Calculated properties

crystal  space group  system  experimental value  functional  remark  result
ordered HgS$_{0.25}$Se$_{0.75}$  P$\bar{4}$m2  -  -  PBEsol  -  density 7.909 g/cm³; mean distance to the nearest neighbour 2.623 Å; lattice constant a 4.302 Å; lattice constant c 12.15 Å; mean distance from the Hg site to its 4 nearest neighbours 2.634 Å
TaIrSi  F-43m  -2.25% biaxial strain in the (001) plane, other dimensions held  -  BLYP  -  energy relative to the unstrained cell 26.61 meV/atom; mean in-plane stress, positive in tension -10.95 GPa
Hf2RhCu3  P4mm  at 8 GPa  -  vdW-DF3-opt1  -  density of states within about 0.2 eV of the Fermi level 0.491 states/eV per atom
MgScIrRh  F-43m  -  -  r2SCAN  -  formation energy -0.81 eV per atom
TaCr$_2$S$_6$  C2/m  -  -  r2SCAN+rVV10  -  density 4.745 g/cm³; mean distance to the nearest neighbour 2.384 Å; lattice constant a 12.64 Å; lattice constant b 3.418 Å; lattice constant c 8.029 Å; β of the conventional cell 105.7 °
IrWO$_4$  I4$_1$md  -  -  vdW-DF-C09  -  magnetic moment 0.00 μB per atom
Y$_2$SiMoO$_8$  I$\bar{4}$  (001) biaxial strain, ε = -1.2%  -  r2SCAN  -  lowest optical phonon at the zone centre (negative if imaginary) 78.29 cm⁻¹; mean electronic relative permittivity 4.300; long-wavelength refractive index (mean over directions) 2.074; birefringence (extraordinary less ordinary index) -0.081
Cs$_3$TlF$_4$  R3m  (0001) biaxial strain, ε = -2%  -  r2SCAN  without LO-TO splitting  highest zone-center phonon 214 cm⁻¹
SiSe$_2$  I$\bar{4}$2d  -  SiSe2 (Ibam): volume 28.25 Å³/atom (diffraction)  PET-OMAD-S (machine-learned potential)  -  volume 25.4 Å³ per atom
ZnIn$_4$N$_4$S  R3m  (0001) biaxial strain, ε = -1%  -  r2SCAN  -  lattice constant a 3.540 Å; lattice constant c 44.44 Å; density 6.328 g/cm³; mean distance to the nearest neighbour 2.128 Å; shortest distance from N to its first shell of neighbours 1.942 Å; longest distance from N to its first shell of neighbours 2.190 Å
Nb$_3$B$_2$  P4/mbm  -  -  HSE06  -  volume 12.5 Å³ per atom
NH$_4$At  Imm2  (001) biaxial strain, ε = -2%  -  PBEsol0  -  theoretical smallest direct gap 4.472 eV
SrHfO3  R-3  -  -  TPSSh  -  volume 14.8 Å³ per atom
ordered Si$_{2.5}$GeSn$_{0.5}$C  R3m  -  -  PET-MAD-S 1.6 (machine-learned potential)  -  formation energy 0.46 eV per atom
Cs$_2$MoBr$_5$  P4/mmm  -  -  HISS  not the ground state  shear modulus (Hill average) 6.48 GPa; Young's modulus (Hill average) 16.21 GPa; elastic constant C11 17.02 GPa; elastic constant C12 2.02 GPa; elastic constant C13 4.97 GPa; elastic constant C33 54.63 GPa
SnMoO$_4$  I4$_1$md  -  -  PBEsol  not the ground state  bulk modulus 217 GPa